Simulation summary

Task: estimate the r²SCAN result for hexagonal W-Ru compound WRu3 (P6_3/mmc, hexagonal).
Answer: unscreened plasma energy ħω_pl 5.7 eV, root mean square electron velocity on the Fermi surface 0.39 ×10⁶ m/s, density of states at the Fermi level for both spins 1.12 per eV per atom, electron-phonon coupling parameter λep 0.87, transport EPC parameter 0.87 and phonon energy at which the cumulative transport electron-phonon coupling reaches half its total 18 meV

Q: What does PBEsol give for tetragonal copper iron sulfide (Cu3FeS4) (I-42m, tetragonal)?
A: The ωp for majority-spin electrons is 3.0 eV, the majority-spin DOS at EF is 0.31 per eV per atom, the majority-spin electron–phonon coupling constant λ is 0.63, the majority-spin transport electron-phonon coupling constant is 0.64, the ħω_p (minority spin) is 1.0 eV and the minority-spin density of states at the Fermi level is 0.13 per eV per atom.

Task: estimate the r²SCAN result for delafossite CoPdO2.
Answer: unscreened plasma energy ħω_pl 3.8 eV, root mean square electron velocity on the Fermi surface 0.67 ×10⁶ m/s, density of states at the Fermi level for both spins 0.12 per eV per atom, electron-phonon coupling parameter λep 0.06, transport EPC parameter 0.07 and phonon energy at which the cumulative transport electron-phonon coupling reaches half its total 18 meV
Measurements on it find a plasma energy of 0.285 eV (along c, at room temperature, from a fit to reflectance spectra, on a single crystal).

Q: What does r²SCAN give for Th2Pd (I4/mcm)?
A: The unscreened plasma energy ħω_pl is 3.9 eV, the root mean square electron velocity on the Fermi surface is 0.40 ×10⁶ m/s, the density of states at the Fermi level for both spins is 0.92 per eV per atom, the electron-phonon coupling parameter λep is 0.65, the transport EPC parameter is 0.62 and the phonon energy at which the cumulative transport electron-phonon coupling reaches half its total is 8.1 meV.

Q: What does PBEsol give for rhombohedral gadolinium iron boride (Gd5Fe2B6) (R-3m, rhombohedral)?
A: The ωp for majority-spin electrons is 1.9 eV, the majority-spin DOS at EF is 0.27 per eV per atom, the majority-spin electron–phonon coupling constant λ is 0.38, the majority-spin transport electron-phonon coupling constant is 0.37, the ħω_p (minority spin) is 1.0 eV and the spin-resolved e-ph coupling parameter λ (minority spin) is 0.13.

Q: What does r²SCAN give for orthorhombic lutetium cobalt carbide (LuCoC2) (Amm2, orthorhombic)?
A: The unscreened plasma energy ħω_pl is 2.6 eV, the root mean square electron velocity on the Fermi surface is 0.26 ×10⁶ m/s, the density of states at the Fermi level for both spins is 0.42 per eV per atom, the electron-phonon coupling parameter λep is 0.32, the transport EPC parameter is 0.34 and the phonon energy at which the cumulative transport electron-phonon coupling reaches half its total is 36 meV.

Q: What does r²SCAN give for rhombohedral GeP3 (R-3m, rhombohedral)?
A: The unscreened plasma energy ħω_pl is 4.3 eV, the root mean square electron velocity on the Fermi surface is 0.81 ×10⁶ m/s, the density of states at the Fermi level for both spins is 0.20 per eV per atom, the electron-phonon coupling parameter λep is 0.39, the transport EPC parameter is 0.37 and the phonon energy at which the cumulative transport electron-phonon coupling reaches half its total is 17 meV.

Q: What does PBEsol+SOC give for orthorhombic Sc4GeTe3 (Cmmm, orthorhombic)?
A: The unscreened plasma energy ħω_pl is 3.4 eV, the root mean square electron velocity on the Fermi surface is 0.46 ×10⁶ m/s, the ω_log is 16 meV, the root-mean-square phonon energy ħω_2 weighted by electron–phonon coupling is 20 meV, the Eliashberg function moment 2∫ω α²F(ω) dω is 110 meV² and the phonon energy at which the cumulative electron-phonon coupling λ(ω) reaches half its total is 21 meV.